First-principles data

- strontium sulfide [P63/mmc]: r2SCAN atomic volume 27.7 A^3/atom [experiment: SrS (Fm-3m): volume 27.27 Å³/atom (diffraction)]
- BaSr2Ca3 [P4/mmm], (110) surface, 6.5 Å film: PBEsol D(E) averaged from about 0.2 eV below to about 0.2 eV above E_F 1.475 states/eV per atom
- Mo2Nb2O11 [R-3m]: HSE12 calculated lowest direct bandgap 4.062 eV
- melilite-type Eu2MgO7Si2, Y_Eu center, sublattice concentration 1/8: PBEsol substitution energy E_sub 1.00 eV
- CrB-type nickel monoboride, Ge_Ni center, sublattice concentration 1/12: vdW-DF3-opt2 D(E) averaged from about 0.4 eV below to about 0.4 eV above E_F 0.426 states/eV per atom
- HfInSe2 [R3m]: SevenNet-l3i5 (machine-learned potential) wavenumber of the lowest-lying optical phonon at the Brillouin zone centre (negative if imaginary) -30.26 cm^-1
- Br2Cl4Cs2Ge [I4/mmm]: PET-OMAD-S (machine-learned potential) VRH shear modulus G 6.55 GPa, polycrystalline Young's modulus (Hill) 16.39 GPa, elastic tensor component C11 21.63 GPa, elastic tensor component C12 5.54 GPa, elastic tensor component C13 7.46 GPa, elastic tensor component C33 15.20 GPa
- InMgZn, (11-20)-cut slab, ~9 Å thick, outermost In replaced by Al: r2SCAN work function 4.21 eV
- AlGa3Mg2Pd10 [Amm2]: SG4 atomic volume 14.6 A^3/atom
- MoO12RuSr4Ti2 [I4/mmm]: HSE06 K_0 184 GPa
- Al2AsGa3N3Sb [Cm]: r2SCAN formation energy from the elements -0.40 eV/atom
- MgO4Y2 [Imma], Sr_Y center (6-fold site), sublattice concentration 1/8: r2SCAN net magnetic moment of the simulation cell (spin only) 1 μB, maximum local spin moment 0.203 μB
- AgBa2In4Pd3 [C222], Cd_In center (site 2 of 3), sublattice concentration 1/12: r2SCAN substitution energy E_sub 0.35 eV
- HfTiNi2 [P21/m], (100) surface, 14.2 Å film: r2SCAN+rVV10 D(E) averaged from about 0.2 eV below to about 0.2 eV above E_F 0.656 states/eV per atom
- Mg4AsSe2I [I-4]: PBEsol conduction-band effective mass 0.16 m_e
- manganese [Pm-3n], (0 0 1) surface plane, 11.5 Å slab: PBEsol (remark: doubtful) work function 3.88 eV [experiment: Mn (I-43m): work function 3.76 eV (photoelectric)]